Computed values

1. rhombohedral MnScAlO₄ (No. 160): r2SCAN+U bulk modulus B 179 GPa
2. triclinic Ni₁₆O₁₅(OH)₂ (No. 2): r2SCAN+U+rVV10 bulk modulus B 197 GPa
3. trigonal Zr₂SnSe₆ (No. 162): r2SCAN+rVV10 bulk modulus B 31 GPa
4. NaCoH4 (Cmcm): r2SCAN bulk modulus B 46 GPa
5. monoclinic CsRbKAuPb₃Sn (No. 7): r2SCAN bulk modulus B 15 GPa
6. hexagonal LuZrFe₈B₂ (No. 191): r2SCAN bulk modulus B 160 GPa
7. tetragonal CaCoSiH (No. 129): r2SCAN bulk modulus B 71 GPa
8. L21 ScPt₂In: r2SCAN bulk modulus B 158 GPa
9. C14 zirconium dialuminide: r2SCAN bulk modulus B 122 GPa
10. orthorhombic Fe₂PdSb₆ (No. 58): r2SCAN+rVV10 bulk modulus B 86 GPa
11. orthorhombic MnO₂ (manganese(IV) oxide) (No. 60): r2SCAN+U bulk modulus B 229 GPa; vs experiment: MnO2 (pyrolusite, P42/mnm): bulk modulus 260 GPa (isothermal)
12. monoclinic CaCO₃ (calcium carbonate) (No. 15): r2SCAN bulk modulus B 103 GPa; vs experiment: CaCO3 (R-3c): bulk modulus 76.1 GPa (Brillouin spectroscopy)
13. monoclinic NiFeVO₅ (No. 15): r2SCAN+U bulk modulus B 145 GPa
14. TiMn2GeC (Cmcm): r2SCAN bulk modulus B 136 GPa
15. ZnMo2O7 (R-3): r2SCAN bulk modulus B 19 GPa
16. Fe2Pd3CuAl6 (P-3m1): r2SCAN bulk modulus B 149 GPa